r2SCAN+U predicts that YMnInO5 in Pbam has a cell volume per atom of 12 Å³/atom.

r2SCAN meta-GGA gives vanadium(III) nitride (VN) in P6₃/mmc a cell volume per atom of 10 Å³/atom. Experiment gives VN (Fm-3m) a volume of 8.77 Å³/atom (diffraction).

r2SCAN meta-GGA gives Zr4MoC5 in R-3m a cell volume per atom of 12 Å³/atom.

r2SCAN meta-GGA gives CoTi₂WN₅ in Pmn2₁ a cell volume per atom of 10 Å³/atom.

r2SCAN meta-GGA gives NaZnAl2N3 in Pbca a cell volume per atom of 12 Å³/atom.

r2SCAN+rVV10 predicts that needle-like strontium hafnium selenide has a cell volume per atom of 25 Å³/atom.

r2SCAN meta-GGA predicts that ZnGeC in P1̄ has a cell volume per atom of 16 Å³/atom.

OFR2 gives iron digermanide (FeGe₂) in I4/mcm a cell volume per atom of 14 Å³/atom.